formula, symmetry, case, functional, remark, result, measured
MgGa2S4, C2/c, -, r²SCAN, -, cell parameter a 12.861 Å; b 22.630 Å; length of lattice vector c 6.411 Å; β 108.52 °, -
naquite (FeSi), -, -, rev-vdW-DF2, -, ΔEf -0.51 eV/atom, formation enthalpy -0.399 eV/atom (298 K)
orthorhombic CaZrO3, Pnma, -, "r2SCAN, at 300 K with vibrations", -, cell volume per atom 13.0 Å^3/atom, volume 12.87 Å³/atom (diffraction)
rock-salt NaCl, Fm-3m, on the r2SCAN structure, RPA, -, ΔEf -2.15 eV/atom, "formation enthalpy -410.9 kJ/mol (rock salt (B1), 298 K)"
L21 Pd2ZrIn, -, -, optB86b-vdW, -, cell volume per atom 17.8 Å^3/atom, -
γ-Ge3N4, Fd-3m, -, rVV10, -, ΔEf 0.08 eV/atom, Ge3N4 (phase not stated): formation enthalpy -65.3 kJ/mol (298 K)
B12 Ga3 I1 K3 S12 Sm1, P6322, -, PBEsol, -, cell volume per atom 20.7 Å^3/atom, "volume 21.05 Å³/atom (293 K, diffraction)"
Cs1 Gd1 Hg1 Se3, Cmcm, -, r2SCAN0, in its own antiferromagnetic order, net magnetization 0.00 μB/atom, -
CoF2, P42/mnm, -, PBE+D3, D3 may have made this false, spin moment per Co atom 2.51 μ_B, "ordered moment 2.57 μB (rutile, powder, for Co, neutron diffraction)"
Ge1 S3 Sn1, P21/c, -, SCAN, -, computed energy gap 1.85 eV, band gap 2.23 eV
Ba1 F4 Zn1, Cmc21, -, revPBE, -, cell parameter a 4.264 Å; b 15.263 Å; length of lattice vector c 6.048 Å, "a = 4.197, b = 14.546, c = 5.839 Å (295 K, diffraction, on the paper's own axes)"
FeGa3, P42/mnm, -, r²SCAN, -, computed energy gap 0.61 eV, -
BIBO (BiB3O6), -, at the r²SCAN equilibrium geometry, RPA, Reuss's bound; only a stand-in for this quantity, bulk modulus 28 GPa, bulk modulus 38 GPa (high-pressure powder XRD)
antifluorite Be2B, -, -, PBE, -, cell volume per atom 8.0 Å^3/atom, volume 8.49 Å³/atom (diffraction)
YbP, Fm-3m, -, optB88-vdW, -, cell volume per atom 22.1 Å^3/atom, volume 21.39 Å³/atom (diffraction)
α-Sn, Fd-3m, -, rev-vdW-DF2, -, cell parameter a 6.606 Å, "a = 6.5 Å (α (gray tin), diamond, 286 K)"
scacchite (MnCl2), -, -, r2SCAN+D4, -, spin moment per Mn atom 4.44 μ_B, -
Ce1 O4 V1, I41/amd, -, HSEsol, -, elastic tensor component C33 326 GPa; elastic tensor component C44 40.3 GPa; elastic tensor component C66 8.4 GPa, -
AgAuTe4, P2/c, -, vdW-DF3-opt2, -, polycrystalline shear modulus G 22.1 GPa; Young's modulus of a randomly oriented polycrystal 55.6 GPa; isotropic Poisson's ratio 0.258; elastic tensor component C11 64.0 GPa; elastic tensor component C12 31.1 GPa; elastic tensor component C13 23.0 GPa, -
Ga1 P1, -, -, r²SCAN, -, cell parameter a 5.450 Å, a = 5.45 Å (300 K)
CoBr2, P-3m1, on the r2SCAN+U+rVV10 structure, G0W0 from r2SCAN+U, -, computed energy gap 4.25 eV, "CoBr2 (P-3m1): band gap 3.0 eV (film, 1 layer, scanning tunnelling spectroscopy)"
Ge1 Li4 S4, Pnma, -, revPBE, -, cell parameter a 14.287 Å; b 7.892 Å; length of lattice vector c 6.309 Å, "a = 14.034, b = 7.755, c = 6.15 Å (diffraction, on the paper's own axes)"
delafossite CuGaO2, R-3m, -, B3LYP, -, cell volume per atom 11.3 Å^3/atom, volume 11.32 Å³/atom (diffraction)
altaite (PbTe), -, -, optB86b-vdW, without LO-TO splitting, highest optical phonon frequency at Γ 41 cm^-1, "highest zone-centre phonon 31.46 cm⁻¹ (rocksalt, 296 K, inelastic neutron scattering)"
dwornikite (NiSO4·H2O), -, -, revPBE+D3, D3 may have made this false, ΔEf -1.08 eV/atom, -
phenakite-type Li2MoO4, -, -, HSE06, -, cell parameter a 14.364 Å; length of lattice vector c 9.572 Å, "a = 14.338, c = 9.588 Å"
Ag3CuS2, I41/amd, on the r2SCAN structure, mTASK, -, computed smallest valence-to-conduction band separation at the same k-point 0.94 eV, "band gap 1.05 eV (jalpaite, 298 K, direct)"
Hf1 O3 Sr1, Pnma, -, revPBE+D3, -, computed energy gap 4.28 eV, "Hf1 O3 Sr1 (Pnma): band gap 6.1 eV (film, spectroscopic ellipsometry)"
K1 O6 Te2 Y1, Pnma, -, PBE, -, computed smallest valence-to-conduction band separation at the same k-point 3.21 eV, -
Br2 Cu1 O2 Sr2, I4/mmm, -, PBEsol, -, spin moment per Cu atom 0.00 μ_B, -
hauerite (MnS2), -, -, BEEF-vdW, -, spin moment per Mn atom 4.20 μ_B, "ordered moment 5 μB (pyrite, for Mn)"
L12 ZrRh3, -, -, HSE06, -, cell parameter a 3.910 Å, a = 3.927 Å (Cu3Au type)